Simulation summary

Within PET-OMat-S (machine-learned potential), Cs2PbSnI6 (space group P4/mmm) is found to have an E_f of -1.10 eV/atom.
Hf3MoW2C3N3 (space group P31m) was studied in DFT-PBE (remark: doubtful: it includes the strain energy of another functional's geometry), where its E_f equals -0.71 eV/atom.
Within DFT-PBE, Nb4PBr (space group #99) is found to have an E_f of -0.35 eV/atom.
Experiment gives MgTi2O5 (Cmcm) a formation enthalpy of -2509 kJ/mol (298 K, NIST-JANAF thermochemical tables). Within DFT-PBE, karrooite (magnesium dititanate) is found to have an E_f of -3.01 eV/atom.
ordered Ta0.5Nb0.5Cr2 (space group #186) was studied in MACE-MPA-0 (machine-learned potential), where its E_f equals -0.07 eV/atom.
InBi2SbTe6 (space group #6) was studied in DFT (LDA) (remark: doubtful: it includes the strain energy of another functional's geometry), where its E_f equals -0.18 eV/atom.
Within PBE+D3, Ge2SnSiO8 (space group #71) (remark: doubtful: it includes the strain energy of another functional's geometry) is found to have an E_f of -1.86 eV/atom.
Within PET-OMAD-S+D3(BJ) (machine-learned potential), a sheet of SnPbI6 (space group #146) (1-layer) is found to have an E_f of -0.65 eV/atom.